DFT results

Within DFT (r2SCAN), orthorhombic-I hafnium(IV) oxide is found to have a bulk modulus K of 240 GPa. As measured, it has a bulk modulus of 220 GPa (at room temperature, by x-ray diffraction under pressure).

ZnAlSbTe (space group Cc, no. 9) was studied in r2SCAN+rVV10, where its static dielectric constant for point-charge screening equals 11.5.

Within DFT (r2SCAN), Ni6Ag3Cd2In13 (space group P-3m1) is found to have an E<sub>form</sub> of -0.13 eV/atom.

Within r2SCAN+rVV10, the caesium nitrate(11-20) surface (space group R3m, no. 160) is found to have a surface energy γ of 0.27 J/m2.

the chalcopyrite zinc silicon diarsenide(110) surface (slab: large) was studied in the study of adsorption in HSE06 (starting from r2SCAN's structures), where its adsorption energy E<sub>ads</sub> of H at the HSE06 level equals -0.10 eV.

the LaGa<sub>6</sub>(011) surface (space group Cmcm, no. 63) was studied in DFT (r2SCAN), where its WF equals 4.01 eV.

Within hybrid DFT (HSE06), Li<sub>4</sub>ZnTeO<sub>6</sub> (space group Fddd, no. 70) is found to have a calculated band gap of 4.40 eV.

Within DFT (r2SCAN), BaSrC<sub>3</sub> (space group P-1, no. 2) is found to have an E<sub>form</sub> of -0.13 eV/atom.

Within DFT (r2SCAN), Mg<sub>8</sub>Rh<sub>4</sub>BeB<sub>23</sub> (space group Pm, no. 6) is found to have a volume per atom of 9.4 Å^3/atom.

Within DFT (r2SCAN), Al<sub>3</sub>RuO<sub>6</sub> (space group R3, no. 146) is found to have a volume per atom of 9.1 Å^3/atom.

SrB2O4 (space group Pbcn) was studied in hybrid DFT (HSE06), where its calculated min. direct gap equals 6.93 eV.

Within DFT (r2SCAN), the RbNa<sub>2</sub>Sc<sub>2</sub>InO<sub>6</sub>(0001) surface (space group P6<sub>3</sub>/mmc, no. 194) is found to have an IE (semilocal DFT) of 1.18 eV and a CBM depth below vacuum (semi-local functional) of -2.13 eV.

hafnium germanate (space group I-4, no. 82) was studied in DFT (r2SCAN), where its volume per atom equals 10.4 Å^3/atom. In experiments on HfGeO4 (I41/a), the volume is 10.34 Å³/atom (diffraction).

Within DFT (r2SCAN), ZrAsP (space group Pnma, no. 62) is found to have a net magnetization of 0.00 μB per atom.

Within DFT (PBEsol), Lu<sub>7</sub>ScHf<sub>6</sub>N<sub>14</sub> (space group R-3, no. 148) is found to have a volume per atom of 12.0 Å^3/atom.

CuV2F12 (space group P-1) was studied in r2SCAN+U+rVV10, where its barrier height for layer gliding equals 1.74 meV/Å².